Computed values

r²SCAN gives a neutral V_Fe center in FeRuTe4 [P2/m, no. 10] (24 atoms per supercell) a mean outward displacement of first-shell atoms from the defect site of 0.048 Å and a largest host-atom relaxation distance of 0.087 Å.

GGA-PBEsol predicts that BaTeI [Immm, no. 71] has a frequency of the lowest Γ-point optical mode (negative values denote imaginary frequencies) of 23.90 cm⁻¹.

HSE predicts that a slab model of the (100) surface of Pt3Ti (~8 Å thick, outermost Pt replaced by Ir) has a calculated VBM–CBM gap of 0.00 eV.

DFT-LDA gives a Co_Ni center in Ni6Ca2GeC [R-3m, no. 166] (1 of 24 replaced) (remark: doubtful: it includes the strain energy of another functional's geometry) a substitution energy E_sub of 0.39 eV.

optB88-vdW gives a neutral V_Ta center (next to 1 Mo and 7 W) in MoW5Ta6 [Immm, no. 71] (24-atom supercell, elemental reference states) (remark: doubtful: it includes the strain energy of another functional's geometry) an energy of formation of 4.68 eV.

r²SCAN gives HgCuSI [Pna2_1, no. 33] a lattice constant a of 7.133 Å, a b of 8.476 Å, a c of 7.019 Å, a ρ of 6.622 g cm⁻³, a ⟨dNN⟩ of 2.393 Å and a smallest interatomic separation of 2.259 Å. In the lab, it shows a = 7.175, b = 8.336, c = 6.986 Å (diffraction, on the paper's own axes). In the lab, HgCuSI (orthorhombic, low-temperature) shows a density of 6.71 g/cm³.

PBEsol+U gives Ca6MoO8 [I4/mmm] an electronic density of states near the Fermi level (within about 0.4 eV) of 0.252 states/eV per atom, a DOS spin polarization near EF of 100 % and a maximum local spin moment of 1.836 μB.

GGA-PBEsol predicts that the RhTaSi (001) surface [Pnma, no. 62] (10.9 Å slab) has a WF of 4.30 eV.